Simulation summary

| Crystal | Symmetry | System | Method | Remark | Result | observed |
|---|---|---|---|---|---|---|
| face-centered cubic lead | - | - | PBEsol | - | atomic volume 30 Å³/atom | volume 30.32 Å³/atom (diffraction) |
| zirconium dialuminide | No. 191 | - | HSEsol | - | calculated energy gap 0.0 eV | ZrAl2 (P63/mmc): band gap 0 eV (a metal, no gap) |
| Pt2NiGa | No. 123 | [001], [100] shear strain component = +6.75% | optB88-vdW | - | average DOS within approximately ±0.2 eV of the Fermi level 0.857 states/eV per atom; avg. Fermi velocity vF 2.774 10⁵ m/s; degree of spin polarisation around EF -15.02 %; largest single-site spin moment (m_max) 0.360 μ_B; strain energy 16.75 meV atom⁻¹; shear stress 5.505 GPa | - |
| ZrAu6Al | P4/mmm | - | rMS-RPBEl | - | calculated energy gap 0.0 eV | - |
| AuNi | No. 221 | - | OFR2 | - | calculated energy gap 0.0 eV | - |
| La2PtCu | No. 38 | - | PBEsol | - | average DOS within approximately ±0.2 eV of the Fermi level 0.950 states/eV per atom; avg. Fermi velocity vF 3.481 10⁵ m/s | - |
| CaF2 | P42/mnm | - | AM05 | - | atomic volume 16 Å³/atom | CaF2 (Fm-3m): volume 13.59 Å³/atom (diffraction) |
| V6WMo | No. 38 | - | r²SCAN | - | unit-cell parameter a 4.287 Å; lattice parameter b 6.058 Å; unit-cell parameter c 8.531 Å; theoretical density 8.776 g/cc; average nearest-neighbor distance ⟨dNN⟩ 2.578 Å | - |
| Li3N | Pm-3m | +1.5% uniaxial strain along [001] | PBEsol | - | theoretical density 0.995 g/cc; average nearest-neighbor distance ⟨dNN⟩ 1.934 Å; minimum first-shell distance around Li 1.927 Å; longest center-to-vertex distance in the Li coordination polyhedron 1.957 Å; mean transverse strain ε_trans -0.073 % | unstrained Li3N (P6/mmm): density 1.3 g/cm³ |
| CaAu4ZnIn | No. 119 | - | PBEsol | - | C33 177.3 GPa; C44 16.33 GPa; Poisson's ratio (Hill) 0.396; polycrystalline longitudinal sound velocity 3.300 km s⁻¹; transverse sound velocity vt of the polycrystalline aggregate 1.369 km s⁻¹; θD from the mean sound velocity 172.9 K | - |
| HfZr3Au2 | No. 99 | - | HSE06 | - | calculated energy gap 0.0 eV | - |
| titanium monosilicide | No. 194 | - | r²SCAN | - | average DOS within approximately ±0.2 eV of the Fermi level 0.542 states/eV per atom; avg. Fermi velocity vF 5.303 10⁵ m/s | - |
| Sc2TiB6 | No. 191 | - | TM | - | ΔEf -1.0 eV/atom | - |
| pyrite-type PtSb2 | Pa-3 | - | LDA | - | average DOS within approximately ±0.4 eV of the Fermi level 0.179 states/eV per atom | - |
| In4AsPSb2 | No. 82 | -1% [001] uniaxial strain | Hartree-Fock | - | calculated direct band gap 5.523 eV | - |
| SrMg2AuAg | No. 42 | - | MACE-MPA-0 (machine-learned potential) | - | atomic volume 25 Å³/atom | - |
| TaNbSi3C5 | No. 156 | - | PET-OMat-S (machine-learned potential) | - | C44 56.78 GPa; Poisson's ratio (Hill) 0.294; polycrystalline longitudinal sound velocity 7.346 km s⁻¹; transverse sound velocity vt of the polycrystalline aggregate 3.965 km s⁻¹; θD from the mean sound velocity 574.6 K | - |
| Y4Zr | I4/m | - | BEEF-vdW | - | average DOS within approximately ±0.2 eV of the Fermi level 1.407 states/eV per atom | - |
| PtAg3 | No. 194 | - | r²SCAN | - | atomic volume 17 Å³/atom | - |
| AgNi2Ga | P4/mmm | - | HISS | - | calculated energy gap 0.0 eV | - |
| GaBiSSe3 | No. 1 | - | PBEsol | - | atomic volume 30 Å³/atom | - |
| LuCuO2 | R-3m | +1% biaxial strain in the (10-10) plane | MACE-MPA-0 (machine-learned potential) | - | wavenumber of the lowest-lying optical phonon at the Brillouin zone centre (negative if imaginary) 104.1 cm⁻¹ | - |
| Ca2ScRuO6 | Fm-3m | - | r²SCAN | not the ground state; without LO-TO splitting | highest-frequency Γ mode without LO–TO splitting 877 cm⁻¹ | - |
| AgBiOTe | No. 129 | - | PBEsol | - | bulk modulus B 76 GPa | - |
| WIr7 | No. 225 | - | LDA | - | atomic volume 14 Å³/atom | - |
| YTeBr | No. 59 | - | LDA | - | average electron effective mass 0.79 m0 | - |
| CsZnSb | No. 187 | - | PBEsol | without LO-TO splitting | highest-frequency Γ mode without LO–TO splitting 203 cm⁻¹ | - |
| BaHfAs2 | No. 166 | - | SCAN | - | average DOS within approximately ±0.2 eV of the Fermi level 0.134 states/eV per atom | - |
| Ca2PtAuP2 | No. 187 | - | PBEsol | without LO-TO splitting | highest-frequency Γ mode without LO–TO splitting 316 cm⁻¹ | - |
| TaSi3CGe3 | No. 160 | - | HSE12s+SOC | - | atomic volume 19 Å³/atom | - |
| MgHfAu4Zn2 | No. 123 | - | optB88-vdW | doubtful: it includes the strain energy of another functional's geometry | ΔEf -0.4 eV/atom | - |
| L12 TiAl3 | Pm-3m | +0.5% uniaxial strain along [110] | PBEsol | - | average DOS within approximately ±0.2 eV of the Fermi level 0.594 states/eV per atom; avg. Fermi velocity vF 5.189 10⁵ m/s; strain energy 0.173 meV atom⁻¹; applied uniaxial stress (σ > 0 for tension) 0.941 GPa | - |